Calculated properties

PBEsol predicts that orthorhombic ZnFe₂O₄ (Imma) has an electronic DOS in a window of about ±0.4 eV centered on the Fermi energy of 0.223 states/eV per atom, a spin polarization near the Fermi level of 11.04 %, a Hill-averaged shear modulus GH of 59.61 GPa, a Hill Young's modulus EH of 160.7 GPa, a maximum site-projected spin moment of 3.481 μ_B and a Poisson's ratio νH in the Hill approximation of 0.348. Experiment gives ZnFe2O4 (Fd-3m) a shear modulus of 62.5 GPa (single crystal, Hill average of ultrasonic elastic constants of Watanabe et al.) and an ordered moment of 4 μB (for Fe, 4.2 K).
MS-B86bl predicts that cubic ZrN has an electronic DOS in a window of about ±0.2 eV centered on the Fermi energy of 0.328 states/eV per atom and a Fermi velocity averaged over the Fermi surface of 10.31 10⁵ m/s.
LAK gives Ti5Al2C3 (R-3m) (remark: doubtful: it includes the strain energy of another functional's geometry) an enthalpy of formation of -0.82 eV/atom.
r2SCAN+D3(BJ) gives trigonal ordered MoTaS₂.₅Se₁.₅ (P3m1) (at 3 GPa) an a-axis lattice constant of 3.305 angstrom, a c of 23.34 angstrom, a mass density of 7.152 g cm⁻³, a mean nearest-neighbour (NN) spacing of 2.459 angstrom and a ⟨dNN⟩ (Mo site, 6-fold coordination) of 2.477 angstrom.
PBEsol+SOC gives cubic Sr₂FeWO₆ (Fm-3m) (ferromagnetically ordered) an electronic DOS in a window of about ±0.4 eV centered on the Fermi energy of 0.409 states/eV per atom, a maximum site-projected spin moment of 1.604 μ_B and a highest atom-resolved orbital moment mL in absolute value of 0.088 μ_B. As measured, Sr2FeWO6 (P21/c) has an ordered moment of 3.86 μB (for Fe, 10 K, neutron powder diffraction).
r2SCAN gives Y5NiSe4 (I4/m) (+2.4% biaxial strain in the (001) plane, other dimensions held) an electronic DOS in a window of about ±0.2 eV centered on the Fermi energy of 0.714 states/eV per atom, a ΔE vs. the undeformed cell of 13.66 meV per atom and a mean in-plane stress σ∥ (positive = tensile) of 3.461 GPa.
PBEsol gives orthorhombic Mn₃Ga₂Si (Cmmm) a polycrystalline P-wave velocity of 5.952 km s⁻¹, an isotropic aggregate VS of 3.167 km s⁻¹ and a θD from elastic constants of 457.4 K.
r2SCAN+rVV10 gives tetragonal AgSnBi (I4mm) an electronic DOS in a window of about ±0.2 eV centered on the Fermi energy of 0.434 states/eV per atom.
HSE06 gives monoclinic Na₃CrH₆ (C2/m) (biaxial ε∥ = -1%, (001) plane) a maximum site-projected spin moment of 2.985 μ_B, an optical transition energy (median) of 7.820 eV, a ΔE vs. the undeformed cell of 0.541 meV per atom and a mean in-plane stress σ∥ (positive = tensile) of -0.664 GPa.
r2SCAN gives rhombohedral LiSbO₃ (R-3c) a Hill-averaged shear modulus GH of 111.0 GPa, a Hill Young's modulus EH of 272.4 GPa, a c11 of 311.3 GPa, a c12 of 83.01 GPa and a c13 of 106.5 GPa.
r2SCAN+rVV10 predicts that TaV2Si6 (C222) (+3% biaxial strain in the (001) plane, other dimensions held) has an electronic DOS in a window of about ±0.2 eV centered on the Fermi energy of 0.425 states/eV per atom.
PBEsol gives orthorhombic Co₃Pd₄Ni (Pmm2) a polycrystalline P-wave velocity of 5.293 km s⁻¹, an isotropic aggregate VS of 2.519 km s⁻¹ and a θD from elastic constants of 361.6 K.